DFT results

* Zn2Sn [Fm-3m, No. 225]: WC (remark: without LO-TO splitting) highest optical phonon frequency at Γ 133 cm⁻¹
* GaSF [R3m, No. 160], at 6 gigapascals: r2SCAN+D3(BJ) (remark: without LO-TO splitting) highest optical phonon frequency at Γ 653 cm⁻¹
* KAgF6 [R-3m, No. 166], at 1.5 gigapascals: DFT (PBEsol) (remark: without LO-TO splitting) highest optical phonon frequency at Γ 623 cm⁻¹
* HfNbMn2 [P4/mmm, No. 123]: BEEF-vdW (remark: without LO-TO splitting) highest optical phonon frequency at Γ 267 cm⁻¹
* SnSi2 [I41/amd]: DFT (r2SCAN) (remark: without LO-TO splitting) highest optical phonon frequency at Γ 437 cm⁻¹
* Ta7Cr [Cmmm, No. 65]: DFT (r2SCAN) (remark: without LO-TO splitting) highest optical phonon frequency at Γ 216 cm⁻¹
* CaO, +1.6% (111) biaxial strain, out-of-plane dimension fixed: N12 (remark: without LO-TO splitting) highest optical phonon frequency at Γ 242 cm⁻¹; vs experiment: unstrained CaO (Fm-3m): highest zone-centre phonon 295 cm⁻¹ (infrared dielectric response)
* TiNi2 [Fd-3m, No. 227], uniaxial strain ∥ [001]: +1.6%: hybrid DFT (HSE06) (remark: without LO-TO splitting) highest optical phonon frequency at Γ 413 cm⁻¹
* Nb2Pb [I4/mmm, No. 139]: DFT (PBEsol) (remark: without LO-TO splitting) highest optical phonon frequency at Γ 205 cm⁻¹
* TiFeCoIn [F-43m, No. 216]: DFT-LDA (remark: without LO-TO splitting) highest optical phonon frequency at Γ 256 cm⁻¹
* Ti2B [R3m]: DFT (PBEsol) (remark: without LO-TO splitting) highest optical phonon frequency at Γ 977 cm⁻¹
* Mg2Cd5STe6 [R3m], +1.2% biaxial strain in the (0001) plane: DFT (r2SCAN) (remark: without LO-TO splitting) highest optical phonon frequency at Γ 359 cm⁻¹